First-principles data

Task: estimate the HSE12 result for the (110) facet of ordered Sr₀.₅Ca₀.₅Ga [No. 38] (slab thickness = 9.1 Å).
Answer: calculated energy band gap 0.00 eV

Task: estimate the mBEEF result for fergusonite NbGdO₄.
Answer: calculated widest DOS gap near the Fermi level E_F 3.920 eV and calculated energy gap between occupied and unoccupied states 3.920 eV
When NbGdO4 (C2/c) is measured, the optical gap is 4.93 eV (from a fit that allows for excitons, at an unstated temperature, by diffuse reflectance, on a powder).

Task: estimate the HSE12 result for a neutral S vacancy (V_S) (next to 1 In and 2 Sc) in a sheet of InScS₃ (20-atom supercell) (remark: doubtful).
Answer: electron affinity χ 4.00 eV

Q: What does r2SCAN+D3(BJ) give for a neutral F vacancy (V_F) (6-fold site) in LaF₂I [No. 166] (vs. pure elements, 32 atoms/cell)?
A: The E_f is 6.38 eV.

Q: What does HSE06 give for a neutral Te vacancy (V_Te) (next to 2 Ga and 4 In) in Ga₃In₄Te₆Se [No. 2] (28-atom supercell)?
A: The DOS within ~0.4 eV of E_F is 0.296 states/eV per atom.

Q: What does AM05 give for Ga substituting for In in Sr3InO [Pm-3m] (1 in 8) (remark: doubtful: it includes the strain energy of another functional's geometry)?
A: The substitutional energy is 0.34 eV.

Q: What does MACE-MPA-0 (machine-learned potential) give for Ag₃CuY₄Se₈ [No. 156]?
A: The Debye temperature derived from elastic moduli is 195.0 K.

Task: estimate the r²SCAN result for a neutral B interstitial defect (Bᵢ) in Sc₄Si₃ [No. 220] (28-atom supercell).
Answer: largest displacement magnitude among host-lattice atoms 0.352 angstrom